First-principles data

Calculations on Pb2ScVO6 (Amm2) with RPBE yield a volume per atom of 14.8 Å^3/atom.
With PET-OMat-S (machine-learned potential), we obtain for In3GaN4 (Cm) a volume per atom of 14.9 Å^3/atom.
With PET-MAD-S 1.6 (machine-learned potential), we obtain for monoclinic AlGa₂In₃P₆ (Cm, #8) a volume per atom of 22.9 Å^3/atom.
Experimentally, YN (Fm-3m) has a volume of 14.65 Å³/atom (diffraction). Calculations on rocksalt YN (Fm3̄m, #225) with PET-OMAD-S (machine-learned potential) yield a volume per atom of 14.3 Å^3/atom.
With DFT-PBEsol, we obtain for orthorhombic In₃GaP₃Bi (Pmm2, #25) a volume per atom of 26.5 Å^3/atom.
With PET-OMat-S (machine-learned potential), we obtain for tetragonal AlScN₂ (I4₁/amd, #141) a volume per atom of 10.1 Å^3/atom.
With SevenNet-0 (machine-learned potential), we obtain for rhombohedral Pb₄SSeTe₂ (R3m, #160) ((0001)-plane biaxial strain: +3%) a volume per atom of 32.7 Å^3/atom.
With DFT-PBE, we obtain for rhombohedral BaCs₄Br₆ (R3̄c, #167) (+2.4% uniaxial strain parallel to [112̄0]) a volume per atom of 48.1 Å^3/atom.